We ran DFT (LDA) on BaPtCdGa₂ (space group I-4m2, no. 119) (-2.25% uniaxial strain along [110]) and found that its density of states within about 0.2 eV of the Fermi level is 0.652 states/eV per atom. When VFeCoPt (space group Pmmm, no. 47) is calculated with PBEsol+SOC (remark: doubtful), the magnetic moment is 0.44 μB/atom. When cubic Heusler Mn₃Ga (+3% biaxial strain in the (111) plane, other dimensions held) is calculated with DFT-r2SCAN, the density of states within about 0.2 eV of the Fermi level is 0.551 states/eV per atom, the mean Fermi velocity is 4.293 10⁵ m/s, the spin polarisation near the Fermi level is -5.98 % and the largest spin moment on one atom is 3.785 μB. Experimentally, unstrained Mn3Ga (I4/mmm) has an ordered moment of 3 μB (powder, for Mn, neutron diffraction). We ran DFT (LDA) on InCu₃Se₂ (space group C2/m, no. 12) (remark: doubtful: it includes the strain energy of another functional's geometry) and found that its formation energy is -0.10 eV/atom. We ran DFT-r2SCAN on Sc4N2Se3 (space group C2/m) and found that its hole mass (harmonic mean over directions) is 0.690 m_e. We ran DFT-PBEsol on PtCu3 (space group P4/nmm) and found that its reflectance at 589 nm is 68.01 %, its refractive index at 589 nm is 1.866, its extinction coefficient at 589 nm is 3.888, its refractive index at 193 nm is 1.280 and its extinction coefficient at 193 nm is 1.582. When Zr₂V₄TaMoGe₄ (space group I4mm, no. 107) (on the lattice of Zr2Ti4TaMoGe4) is calculated with DFT-PBEsol, the elastic constant C33 is 262.0 GPa, the elastic constant C44 is 76.72 GPa, the Poisson's ratio (Hill average) is 0.315, the longitudinal speed of sound in a polycrystal is 5.184 km/s, the transverse speed of sound in a polycrystal is 2.694 km/s and the elastic Debye temperature is 352.9 K. We ran DFT-PBEsol on CaYB₂Se₆ (space group R-3, no. 148) (remark: doubtful: the average over energy may be far from the value at the Fermi level itself, and can even change the other way) and found that its density of states within about 0.2 eV of the Fermi level is 0.683 states/eV per atom. When rutile TiO₂ (space group P4₂/mnm, no. 136) is calculated with Buckingham (force field), the shear modulus (Hill average) is 116.5 GPa, the Young's modulus (Hill average) is 300.3 GPa, the energy relative to the Pbcn structure is -11.75 meV/atom and the Poisson's ratio (Hill average) is 0.289. When TiO2 (P42/mnm) is measured, the shear modulus is 111 GPa (rutile), the Young's modulus is 290 GPa (rutile) and the Poisson's ratio is 0.278 (rutile). When Na₂MnF₆ (space group P-31m, no. 162) (spins alternating (10-10) planes) is calculated with DFT (LDA), the magnetic moment is 0.00 μB/atom. When double perovskite LiLa₂TaO₆ (at 3 GPa) is calculated with r2SCAN+D3(BJ)-ATM, the volume is 12.5 Å³/atom. We ran DD-RSH-CAM+SOC on NaP₃O₄Br₂ (space group Amm2, no. 38) and found that its theoretical smallest direct gap is 2.385 eV.